DFT results

## orthorhombic LaIrPd [Imma], +3% (001) biaxial strain
DFT (PBEsol) results
average volume per atom: 19.2 Å3/atom

## monoclinic BaLaAlS4 [P21/m]
DFT (PBEsol) results
calculated bandgap energy: 1.54 eV

## Ni2Al3 [P-3m1], on the lattice of Rh2Al3
PET-OMat-S (machine-learned potential) results
bulk modulus B: 73 GPa

## C15 PuNi2 [Fd-3m]
r2SCAN meta-GGA results
average volume per atom: 14.8 Å3/atom
lab value: volume 15.29 Å³/atom (diffraction)

## orthorhombic Sr3SiSe [Imma]
HSE06 hybrid DFT results
calculated minimum direct energy gap: 0.956 eV

## orthorhombic Co2Pd6Ni [Fmmm], +1.5% (001) biaxial strain
MACE-MPA-0 (machine-learned potential) results
average volume per atom: 14.2 Å3/atom

## rhombohedral BaSrLa2N2O2 [R3m], ordered, space group R3m, 40% unlike pairs
DFT (PBEsol) results
calculated bandgap energy: 1.01 eV

## rhombohedral Cu2ScInO4 [R-3m]
HSE06 hybrid DFT results
mass density: 5.499 g/cm3
nearest-neighbor distance averaged over all atoms: 1.913 angstrom
a-axis lattice constant: 3.265 angstrom
cell parameter along the c axis: 68.85 angstrom
mean bond length between the Sc site and its 6 nearest neighbours: 2.131 angstrom